Computed values

At the r2SCAN level, tetragonal NaBaSnTaO6 (114) (#131) shows a surface energy γ of 1.70 J/m2. At the r2SCAN level, the (101) surface of Li2Ba2AsP (Pmmn) shows a surface energy γ of 0.55 J/m2. According to r2SCAN+rVV10, monoclinic Ra(NO3)2 (10-2) (#11) has a surface energy γ of 0.22 J/m2. According to r2SCAN+U, orthorhombic Ni5Al2O8 (110) (#71) (remark: may be polar) has a surface energy γ of 1.26 J/m2. According to r2SCAN+rVV10, the (0001) surface of OsIr2 (P3112) has a workfunction of 5.56 eV. According to r2SCAN, tetragonal SrLa2Cu2O7 (#107) has a calculated lowest direct bandgap of 0.74 eV. According to r2SCAN, orthorhombic Ba2HfZrN4 (#51) has an incompressibility of 110 GPa. At the r2SCAN level, hexagonal VWC2 (#194) shows a max. atomic moment of 0.38 Bohr magnetons, a magnetisation μ0M of 0.02 T and an abs((N_↑ − N_↓)/(N_↑ + N_↓)) at EF of 42 %. According to r2SCAN, the (112) surface of W2SiB2 (Pmmn) has a surface energy γ of 1.50 J/m2. At the HSE06 level, monoclinic SrSnSe2 (#14) shows a calculated Eg of 1.42 eV. According to r2SCAN+rVV10, orthorhombic MgZnO2 (#33) has a volumetric mass density of 4.31 g/cc, a decomposition energy (negative if stable) of 63 meV atom⁻¹ and a cohesive energy of 4.58 eV per atom. According to r2SCAN, tetragonal SmFe2Si2 (103) (#139) has a workfunction of 3.80 eV. According to HSE06, triclinic GdCd11AsO8S3 (#1) has a calculated Eg of 0.38 eV. According to r2SCAN, orthorhombic Sc2TiO5 (110) (#63) (against: GaAs) has a semilocal ionisation potential IP = E_vac − EV of 6.69 eV and an electron affinity at the semilocal level of 3.00 eV. At the r2SCAN+U level, monoclinic VO (#12) shows a magnetization M of 0.00 μB per atom. At the r2SCAN level, cubic Co6InSnC2 (#225) shows a max. atomic moment of 1.04 Bohr magnetons, a magnetisation μ0M of 0.64 T, an abs((N_↑ − N_↓)/(N_↑ + N_↓)) at EF of 18 % and an energy advantage of parallel spin alignment over the best alternative arrangement of 39 meV per magnetic atom. At the r2SCAN level, orthorhombic La2GaAlN4 (#61) shows a magnetization M of 0.00 μB per atom. At the r2SCAN level, ThFe3Hg2 (P6/mmm) shows a modulus of rigidity of 35 GPa and a modulus of elasticity in tension of 95 GPa. In the lab, YInO3 (P63cm) shows a band gap of 3.8 eV (powder, diffuse reflectance edge). At the r2SCANh level, YInO3 (Pnma) shows a calculated lowest direct bandgap of 4.27 eV, a calculated fundamental gap including spin–orbit effects of 4.27 eV, a volumetric mass density of 6.52 g/cc and a decomposition energy (negative if stable) of 42 meV atom⁻¹. According to r2SCAN, L12 Ni3Pd (111) (#221) has a workfunction of 4.73 eV. At the r2SCAN+rVV10 level, Cd3BeSe4 (P-43m) shows a V/N of 25.1 Å³/atom. At the r2SCAN+rVV10 level, orthorhombic AgMg3GaTe5 (#21) shows a formation energy per atom of -0.72 eV per atom. At the r2SCAN level, Zr5AgIn3 (P63/mcm) shows a modulus of rigidity of 56 GPa and a modulus of elasticity in tension of 141 GPa. In experiments on SnS (Pnma), the formation enthalpy is -100 kJ/mol, or -0.518 eV/atom (298 K). According to r2SCAN+rVV10, hexagonal SnS (#186) has a formation energy per atom of -0.41 eV per atom. At the r2SCAN level, hexagonal Sc3GaB4 (#187) shows a modulus of rigidity of 102 GPa and a modulus of elasticity in tension of 247 GPa. According to r2SCAN, the (001) surface of HfCd (P4/mmm) has a surface energy γ of 0.87 J/m2. At the r2SCAN level, monoclinic Sr4Zr4O11 (#6) shows a volumetric mass density of 5.32 g/cc, a decomposition energy (negative if stable) of 57 meV atom⁻¹ and a cohesive energy of 6.63 eV per atom. At the r2SCAN+rVV10 level, cubic NaLa3GeS3 (#214) shows a formation energy per atom of -1.94 eV per atom. According to PBEsol, tetragonal Cs3Nb8O12 (#107) has a formation energy per atom of -2.12 eV per atom. At the HSE06 level, orthorhombic Mg3Hg2Be5F20 (#70) shows a calculated Eg of 6.18 eV. At the band alignment (HSE06, as a correction to r2SCAN+U) level, monoclinic CaLaNiTaO6 (010) (#7) (against: GaAs) (remark: about 0.4 eV more on a face of like energy) shows a valence-band discontinuity ΔEv seen by holes from GaAs (HSE06 hybrid functional) of 1.77 eV. At the HSE06 level, cubic ZnMo2O4 (#227) shows a calculated lowest direct bandgap of 2.48 eV, a volumetric mass density of 6.55 g/cc and a decomposition energy (negative if stable) of 81 meV atom⁻¹.